Formula & Space group & Case & measured & Method & Theoretical bandgap [eV] \\
\hline
ordered Sb2S1.5Se1.5 & #26 & +2.4% uniaxial strain along [001] & Sb2S1.5Se1.5 (alloy, Pnma): band gap 1.33 eV (nanostructure, optical absorption) & r²SCAN+D3(BJ) & 1.0 \\
Hf2Ni & #140 & - & band gap 0 eV (C16, a metal, no gap) & PBEsol & 0.0 \\
ordered Ge0.5Si0.5C & #187 & P-6m2 order with 50% unlike pairs & - & PBE0@PBE & 2.9 \\
INbP & #156 & - & - & PBE+D3(BJ) & 0.0 \\